First-principles data

DFT (PBEsol) run on Ba2ScSnO6 (space group Fm-3m, No. 225) finished: volume = 14.2 Å³/atom
HSE06+D3 run on SiBr2Cl (space group C2/m, No. 12) finished: volume = 35.1 Å³/atom
DFT (PBEsol) run on ordered ScAuSn0.75Ge0.25 (space group P-43m, No. 215) finished: volume = 21.5 Å³/atom
PBEsol+D3(BJ) run on Ca2AuN (space group R-3m) finished: volume = 18.7 Å³/atom [experimental value: Ca2AuN (Cmcm): volume = 19.89 Å³/atom (diffraction)]
hybrid DFT (HSE06) run on ordered Sc0.5Ga0.25Al0.25N (space group P4/mmm, No. 123), under an applied pressure of 3 GPa finished: volume = 10.1 Å³/atom
mBEEF run on Cu2MgGeTe4 (space group I-4, No. 82) finished: volume = 28.3 Å³/atom
DFT (r2SCAN) run on LiLa2AuO2Te2 (space group P-4m2, No. 115), under biaxial strain of -0.75% in the (001) plane finished: volume = 21.6 Å³/atom
hybrid DFT (HSE06) run on NbRuAs (space group F-43m) finished: volume = 17.1 Å³/atom
PBEsol+SOC run on WIrGe (space group F-43m, No. 216) finished: volume = 17.1 Å³/atom
DFT (PBEsol) run on AgMgAsS4 (space group I-4, No. 82) finished: volume = 21.5 Å³/atom
DFT (PBEsol) run on LaYGaSi (space group F-43m) finished: volume = 23.2 Å³/atom
hybrid DFT (HSE06) run on TlCdRhI6 (space group P312) finished: volume = 40.3 Å³/atom
r2SCAN+D3(BJ) run on Hf2NbTe6 (space group P-31m, No. 162) finished: volume = 29.1 Å³/atom
PET-OMat-S (machine-learned potential) run on SnGe5 (space group P3m1, No. 156) finished: volume = 26.0 Å³/atom
mBEEF run on MnRuAuAl (space group F-43m, No. 216) finished: volume = 14.3 Å³/atom
vdW-DF3-opt2 run on rocksalt InAs finished: volume = 23.3 Å³/atom [experimental value: InAs (F-43m): volume = 27.79 Å³/atom (diffraction)]
MACE-MPA-0 (machine-learned potential) run on Fe7Al2 (space group P-3m1, No. 164) finished: volume = 12.1 Å³/atom
revPBE0 run on Cd3Se2Te (space group I-4m2, No. 119) finished: volume = 31.6 Å³/atom
DFT (PBEsol) run on Li3WO3F3 (space group R3, No. 146) finished: volume = 10.3 Å³/atom
rVV10 run on MgHfPd2 (space group Fm-3m) finished: volume = 17.6 Å³/atom
AM05 run on BaSrCu3O5 (space group Amm2), -2% biaxial strain in the (001) plane finished: volume = 13.7 Å³/atom
Stillinger-Weber (force field) run on ordered Cd0.25Hg0.75Te (space group Amm2, No. 38) finished: volume = 33.8 Å³/atom
hybrid DFT (HSE06) run on AgHg2GaTe4 (space group I-42m, No. 121) finished: volume = 33.1 Å³/atom
SevenNet-l3i5 (machine-learned potential) run on WTiSi3C5 (space group P3m1, No. 156), -0.8% uniaxial deformation along [11-20] finished: volume = 11.5 Å³/atom